Computed values

Li2TaNbO6 (C2, No. 5), uniaxial strain ε = +1% along [001] by DFT (PBEsol) -> volume 12 Å³/atom
rutile NiF2 (P42/mnm), +1.6% biaxial strain in the (001) plane by DFT (PBEsol) -> volume 11 Å³/atom; vs experiment: unstrained NiF2 (P42/mnm): volume 11.12 Å³/atom (diffraction)
CoNiCu (P3m1) by EAM (force field) -> volume 11 Å³/atom
Pt3Zn3Sn2 (Pm, No. 6), uniaxial strain ε = +0.8% along [010] by SevenNet-0 (machine-learned potential) -> volume 19 Å³/atom
SrBaHf2O6 (P4/mmm) by DFT (PBEsol) -> volume 14 Å³/atom
CoNi2Cu (R3m, No. 160), uniaxial strain ε = +1.2% along [11-20] by PET-OMat-S (machine-learned potential) -> volume 11 Å³/atom
α-BiFeO3, uniaxial strain ε = +2% along [0001] by MACE-MPA-0 (machine-learned potential) -> volume 13 Å³/atom; vs experiment: unstrained BiFeO3 (R3c): volume 12.36 Å³/atom (296 K, diffraction)
Fe3Ni2 (C2/m, No. 12), uniaxial strain ε = -0.75% along [001] by DFT (PBEsol) -> volume 11 Å³/atom
W2MoO9 (P-3m1, No. 164) by DFT (PBE) -> volume 14 Å³/atom
ZrGe3O8 (Pm, No. 6) by MACE-MPA-0 (machine-learned potential) -> volume 15 Å³/atom
GeSi2C2Sn (Imm2), +1.5% biaxial strain in the (010) plane by DFT (PBEsol) -> volume 15 Å³/atom
Ti3WSi4 (Pmmm, No. 47) by DFT (PBEsol) -> volume 14 Å³/atom
AuGaBr4 (C2/m) by PET-OMat-S+D3(BJ) (machine-learned potential) -> volume 29 Å³/atom
rocksalt CrN by DFT (PBE) (remark: not the ground state) -> volume 9 Å³/atom; vs experiment: volume 8.92 Å³/atom (diffraction)
Cr2WMoN4 (P3m1, No. 156) by PET-OMAD-S (machine-learned potential) -> volume 9 Å³/atom
ordered Cd0.25Zn0.75O (R3m, No. 160) by DFT (r2SCAN) -> volume 13 Å³/atom